compound & space group & method & remark & result & lab value \\
\hline
trigonal manganese rhodium antimonide (Mn₂Rh₂Sb) & P3̄m1 & r2SCAN meta-GGA & - & largest atomic moment 4.11 μB; magnetisation 0.00 T; size of the spin polarisation at Fermi level 0.00 %; lead of parallel spins over the best other order -66 meV per magnetic atom & - \\
trigonal iron cobalt copper telluride (FeCo₇Cu₂Te₂) & P3m1 & r2SCAN meta-GGA & the magnetic order is undecided & largest atomic moment 3.02 μB; magnetisation 0.00 T; size of the spin polarisation at Fermi level 0.00 %; lead of parallel spins over the best other order -1 meV per magnetic atom & - \\
orthorhombic cobalt dinitride (CoN₂) & Pnnm & r2SCAN meta-GGA & the magnetic order is undecided & largest atomic moment 0.54 μB; magnetisation 0.30 T; size of the spin polarisation at Fermi level 5 %; lead of parallel spins over the best other order 8 meV per magnetic atom & - \\
Mg4Fe8(SO4)7(SeO4)F8 & P1 & r2SCAN+U & - & largest atomic moment 3.50 μB; magnetisation 0.00 T; lead of parallel spins over the best other order -6 meV per magnetic atom & - \\
Mn2As2O7 & P21/c & r2SCAN meta-GGA & - & largest atomic moment 4.15 μB; magnetisation 0.00 T; lead of parallel spins over the best other order -36 meV per magnetic atom & - \\
rhombohedral silver titanium niobium oxide (Ag₄TiNb₃O₁₂) & R3c & r2SCAN meta-GGA & the magnetic order is undecided & largest atomic moment 0.14 μB; magnetisation 0.05 T; size of the spin polarisation at Fermi level 95 % & - \\
tetragonal Ti-Co-Ni-Pt compound Ti₃CoNi₂Pt₆ & P4/mmm & r2SCAN meta-GGA & - & largest atomic moment 1.61 μB; magnetisation 0.00 T; size of the spin polarisation at Fermi level 0.00 %; lead of parallel spins over the best other order -6 meV per magnetic atom & - \\
hexagonal Nb-Fe-Al compound Nb₂FeAl₃ & P6₃/mmc & r2SCAN meta-GGA & - & largest atomic moment 2.32 μB; magnetisation 0.00 T; size of the spin polarisation at Fermi level 0.00 %; lead of parallel spins over the best other order -78 meV per magnetic atom & - \\
trigonal K-Ca compound K₂Ca₇ & P3̄m1 & r2SCAN+rVV10 & - & largest atomic moment 0.08 μB; magnetisation 0.00 T; size of the spin polarisation at Fermi level 0.00 %; lead of parallel spins over the best other order -13.4 meV per magnetic atom & - \\
tetragonal scandium arsenide (Sc₂As) & I4/mmm & r2SCAN meta-GGA & - & largest atomic moment 0.44 μB; magnetisation 0.20 T; size of the spin polarisation at Fermi level 0.00 %; lead of parallel spins over the best other order 11.4 meV per magnetic atom & - \\
orthorhombic cobalt rhodium arsenide (CoRhAs) & Pnma & r2SCAN meta-GGA & - & largest atomic moment 0.85 μB; magnetisation 0.25 T; size of the spin polarisation at Fermi level 48 %; lead of parallel spins over the best other order 7 meV per magnetic atom & - \\
rhombohedral cobalt beryllium germanide (Co₄Be₅Ge) & R3̄m & r2SCAN meta-GGA & - & largest atomic moment 0.93 μB; magnetisation 0.00 T; size of the spin polarisation at Fermi level 0.00 %; lead of parallel spins over the best other order -30 meV per magnetic atom & - \\
orthorhombic manganese aluminum silicide (Mn₃Al₂Si₄) & C222 & r2SCAN meta-GGA & - & largest atomic moment 1.01 μB; magnetisation 0.00 T; lead of parallel spins over the best other order -23 meV per magnetic atom & - \\
monoclinic copper(II) metasilicate (CuSiO₃) & C2/m & r2SCAN+U+rVV10 & - & largest atomic moment 0.73 μB; magnetisation 0.04 T; lead of parallel spins over the best other order -1 meV per magnetic atom & - \\
neodymium iridate pyrochlore & - & r2SCANh & 4f moments left out; the magnetic order is undecided & largest atomic moment 0.50 μB; magnetisation 0.00 T; lead of parallel spins over the best other order -1 meV per magnetic atom & ordered moment 2.4 μB (pyrochlore, powder, for Nd, neutron scattering) \\
rhombohedral manganese cobalt iridium boride (Mn₂Co₈Ir₁₀B) & R3̄m & r2SCAN meta-GGA & - & largest atomic moment 3.67 μB; magnetisation 0.00 T; size of the spin polarisation at Fermi level 0.00 %; lead of parallel spins over the best other order -33 meV per magnetic atom & - \\
KHfO3 & Pm-3m & r2SCAN meta-GGA & - & largest atomic moment 0.34 μB; magnetisation 0.16 T; size of the spin polarisation at Fermi level 100 %; lead of parallel spins over the best other order 25 meV per magnetic atom & - \\
orthorhombic yttrium copper oxide (Y₂Cu₂O₅) & Pnma & HSE06 hybrid DFT & - & largest atomic moment 0.70 μB; magnetisation 0.00 T; lead of parallel spins over the best other order -27 meV per magnetic atom & - \\
hexagonal Mg-Ru compound Mg₂Ru & P6̄2m & r2SCAN meta-GGA & - & largest atomic moment 0.96 μB; magnetisation 0.00 T; size of the spin polarisation at Fermi level 0.00 %; lead of parallel spins over the best other order -31.7 meV per magnetic atom & - \\
hexagonal scandium cobalt silicide (ScCoSi) & P6̄2m & r2SCAN meta-GGA & the magnetic order is undecided & largest atomic moment 1.34 μB; magnetisation 0.09 T; size of the spin polarisation at Fermi level 28 %; lead of parallel spins over the best other order -19 meV per magnetic atom & - \\
Nb2PSe2 & R-3m & r2SCAN meta-GGA & the magnetic order is undecided & largest atomic moment 0.06 μB; magnetisation 0.02 T; size of the spin polarisation at Fermi level 7 %; lead of parallel spins over the best other order 1 meV per magnetic atom & - \\
cubic Zr-Mn-Ni compound ZrMnNi₄ & F4̄3m & r2SCAN meta-GGA & - & largest atomic moment 3.98 μB; magnetisation 0.78 T; size of the spin polarisation at Fermi level 44 %; lead of parallel spins over the best other order 81 meV per magnetic atom & - \\
Mg3NiNb2O9 & P321 & r2SCAN meta-GGA & the magnetic order is undecided & largest atomic moment 1.64 μB; magnetisation 0.15 T; lead of parallel spins over the best other order 0.0 meV per magnetic atom & - \\
monoclinic cerium manganese hafnium oxide (CeMn₂Hf₂O₈) & C2/m & HSE06 hybrid DFT & - & largest atomic moment 4.02 μB; magnetisation 0.00 T; lead of parallel spins over the best other order -41 meV per magnetic atom & - \\
double perovskite Ca₂MnWO₆ & - & r2SCAN+U & - & largest atomic moment 4.20 μB; magnetisation 0.00 T; lead of parallel spins over the best other order -7 meV per magnetic atom & ordered moment 4.91 μB (for Mn, 1.9 K, neutron powder diffraction) \\
tetragonal Ba₂Y₂Sc₆In₄O₃ & I4mm & r2SCAN meta-GGA & the magnetic order is undecided & largest atomic moment 0.15 μB; magnetisation 0.03 T; size of the spin polarisation at Fermi level 11 %; lead of parallel spins over the best other order 1 meV per magnetic atom & - \\
cubic nickelous oxide (NiO) & Fm3̄m & r2SCAN meta-GGA & - & largest atomic moment 1.57 μB; magnetisation 0.00 T; lead of parallel spins over the best other order -168 meV per magnetic atom & ordered moment 1.8 μB (for Ni, antiferromagnetic) \\
cubic Th-Mn-Co compound ThMnCo₄ & F4̄3m & r2SCAN meta-GGA & - & largest atomic moment 3.95 μB; magnetisation 1.24 T; size of the spin polarisation at Fermi level 82 % & - \\
BaSr2Fe2N4 & Immm & r2SCAN meta-GGA & - & largest atomic moment 1.76 μB; magnetisation 0.00 T; lead of parallel spins over the best other order -321 meV per magnetic atom & - \\
tetragonal Zr-Ti-Bi compound ZrTiBi & I4/mmm & r2SCAN+rVV10 & - & largest atomic moment 0.82 μB; magnetisation 0.00 T; size of the spin polarisation at Fermi level 0.00 %; lead of parallel spins over the best other order -17.2 meV per magnetic atom & - \\
tetragonal zinc nickel sulfide (Zn₄NiS₅) & I4̄ & HSE06 hybrid DFT & - & largest atomic moment 1.61 μB; magnetisation 0.00 T; lead of parallel spins over the best other order -1 meV per magnetic atom & - \\
LiMnCoSn & F-43m & r2SCAN meta-GGA & - & largest atomic moment 3.81 μB; magnetisation 0.00 T; size of the spin polarisation at Fermi level 0.00 %; lead of parallel spins over the best other order -34 meV per magnetic atom & - \\